At the PW91 level, Cu2ZnGeTe4 (I-42m) shows a cell volume per atom of 27.9 A^3/atom. According to DFT (PBE), BaPbHf2O6 (P4/mmm) (-1.6% biaxial strain in the (001) plane) has a ΔE vs. the undeformed cell of 8.590 meV/atom and a mean in-plane stress (negative in compression) of -6.077 GPa. At the DFT (PBE) level, ReO3 (P6322) (remark: without LO-TO splitting) shows a maximum zone-center phonon frequency (no LO-TO splitting) of 880 cm^-1. According to PET-OMat-S (machine-learned potential), MnTe (P63/mmc) (+2.25% shear deformation between [0001] and [1-100]) (remark: doubtful: it relaxed to a cell whose proportions differ from the given one's by over 8%) has a ΔE vs. the undeformed cell of 0.875 meV/atom and a shear stress τ of 0.507 GPa. According to PET-MAD-S 1.6 (machine-learned potential), AuGaTe2 (I4/mcm) has a cell volume per atom of 26.8 A^3/atom. According to DFT (PBEsol), PdNiAg2 (Pmmm) (antiferromagnetic order between adjacent (001) planes) (remark: doubtful) has a density of states within about 0.4 eV of the Fermi energy of 0.977 states/eV per atom. At the DFT (PBEsol) level, GeBi2SeTe3 (Imm2) shows a cell volume per atom of 31.7 A^3/atom. According to rev-vdW-DF2, Pb2SiC (P-6m2) has a ΔE_f of 2.08 eV/atom. According to GW (G₀W₀@PBE), BAlN2 (P3m1) has a calculated VBM–CBM gap of 5.36 eV. According to DFT (PBEsol), InGaAlAs3 (Fdd2) has a m_e* of 0.04 m0. According to DFT (PBEsol), Li2TaNbO6 (P4/m) (at p = 10 GPa) has a calculated VBM–CBM gap of 2.09 eV. According to DFT (PBEsol), CsLaS2 (R-3m) (+1% (0001) biaxial strain) has a ΔE vs. the undeformed cell of 1.514 meV/atom and a mean in-plane stress (negative in compression) of 0.774 GPa. At the LDA (VWN) level, La2GeI2 (R-3m) (remark: doubtful) shows a harmonic mean of the directional hole effective masses of 0.401 m0. According to DFT (PBEsol), FeB-type YNi (Pnma) has a unit-cell edge length a of 7.044 angstrom, a b-axis lattice constant of 4.068 angstrom, a unit-cell parameter c of 5.393 angstrom, a density of 6.343 g/cc, a mean nearest-neighbor separation of 2.655 angstrom and a minimum pair distance r_min around Ni sites of 2.478 angstrom. In experiments on YNi (Pnma), a = 7.12 Å (single crystal, single-crystal rotation and Weissenberg X-ray photographs, on the paper's own axes). At the GFN1-xTB (tight binding) level, Ti2CN (Cmmm) (+1.2% shear deformation between [001] and [100]) shows a ΔE vs. the undeformed cell of 0.560 meV/atom and a shear stress τ of 1.581 GPa. At the PBE+U level, Rb2NiC2O6 (Fdd2) shows a magnetization M of 0.00 μB/atom. At the GFN1-xTB (tight binding) level, InGa2P3 (Cm) (ε_[100] = +1.5%, uniaxial) shows a ΔE vs. the undeformed cell of 1.516 meV/atom and a σ (uniaxial, tension positive) of 1.386 GPa. According to DFT (PBE), Mg3ZnSSe3 (R3m) has a cell volume per atom of 25.1 A^3/atom. At the DFT (PBE) level, TmNiGe3 (Cmmm) shows a ΔE_f of -0.54 eV/atom. At the DFT (PBE) level, Ca3Ni2Al7 (R-3m) shows a unit-cell edge length a of 5.550 angstrom and a unit-cell parameter c of 25.49 angstrom. At the r²SCAN+D3(BJ) level, HfTe2 (Pa-3) shows a density of 8.194 g/cc, a mean nearest-neighbor separation of 2.893 angstrom, a unit-cell edge length a of 7.058 angstrom and a minimum pair distance r_min around Hf sites of 2.893 angstrom. According to DFT (PBE), Cs3BiCl6 (Fm-3m) has a cell volume per atom of 43.1 A^3/atom. Experimentally, Cs3BiCl6 (C2/c) has a volume of 36.04 Å³/atom (diffraction). At the DFT-LDA level, Pb2HfTiO6 (Fm-3m) (+1% (001) biaxial strain) shows a calculated E_g^dir of 2.343 eV. At the MACE-MPA-0 (machine-learned potential) level, Cs2AgAlF6 (Fm-3m) shows a modulus of rigidity (Hill average) of 10.22 GPa, a Young's modulus E in the Hill approximation of 28.30 GPa, a C11 of 45.89 GPa, a C12 of 38.20 GPa, a C44 of 19.20 GPa and a polycrystalline Poisson's ratio ν (Hill average) of 0.384. At the MACE-MPA-0 (machine-learned potential) level, ZrNbN2 (P4/mmm) (+0.5% (001) biaxial strain) shows a cell volume per atom of 11.7 A^3/atom. According to SCAN, Ge2SbScO5 (P3m1) has a density of states within about 0.2 eV of the Fermi energy of 0.209 states/eV per atom. At the HSE06 hybrid DFT level, a two-dimensional crystal of HfSSe shows an E_vac − E_VBM of 6.22 eV. At the HSE06@PBE level, YInAlGaO6 (R3) (+1% (0001) biaxial strain) shows a calculated E_g^dir of 4.340 eV. At the r2SCAN meta-GGA level, Rb2CO3 (P63/mcm) shows a m_e* of 0.50 m0. At the DFT (PBEsol) level, TeSi3O8 (C2) shows a cell volume per atom of 15.5 A^3/atom. At the DFT (PBEsol) level, alpha-Si3N4 (P31c) (-3% biaxial strain in the (0001) plane, other dimensions held) (remark: doubtful) shows a ΔE vs. the undeformed cell of 35.43 meV/atom. According to DFT (PBE), WVO4 (Cmmm) (+2.4% [100] uniaxial strain, lateral dimensions fixed) has a magnetization M of 0.36 μB/atom.